Simulation summary

formula & space group & case & theory & average volume per atom [Å³ per atom] & measured \\
\hline
intermetallic W2AuAl5 & P4/mmm & - & PBE & 15.7 & - \\
magnesium zinc oxide (MgZnO2) & P3m1 & ε_biax = -2% in the (10-10) plane & CHGNet 0.3.0 (machine-learned potential) & 9.7 & - \\
hexagonal BN & - & uniaxially strained by +2.4% along [11-20] & r²SCAN+rVV10 & 9.1 & unstrained BN (P63/mmc): volume = 9.04 Å³/atom (diffraction) \\
Cu3As & I-43d & -0.75% uniaxial strain along [001] & LDA & 13.0 & unstrained Cu3As (I-43d): volume = 13.91 Å³/atom (diffraction) \\
cadmium zinc tin oxide (CdZnSn2O6) & R3 & ε_biax = +2% in the (10-10) plane & MACE-MPA-0+D3(BJ) (machine-learned potential) & 12.7 & - \\
tungsten germanide (WGe2) & I4/mmm & uniaxially strained by +0.75% along [001] & PBEsol & 15.0 & - \\
La5N4P & C2/m & - & PBEsol & 19.9 & - \\
tin silicide (SnSi7) & P-43m & uniaxially strained by +1.5% along [110] & GFN1-xTB (tight binding) & 23.1 & - \\
gadolinium vanadium oxide (GdVO4) & I41/amd & ε_biax = +1% in the (110) plane & PBE & 14.2 & unstrained GdVO4 (I41/amd): volume = 13.86 Å³/atom (293 K, diffraction) \\
thallium lithium copper sulfide (TlLi2CuS2) & P-6m2 & - & PBE & 19.2 & - \\
intermetallic AuAg2Sn & Pmm2 & ε_biax = +0.8% in the (010) plane & PBEsol & 19.0 & - \\
intermetallic W2RhCoAl4 & R-3m & at p = 12 GPa & CHGNet 0.3.0 (machine-learned potential) & 13.2 & - \\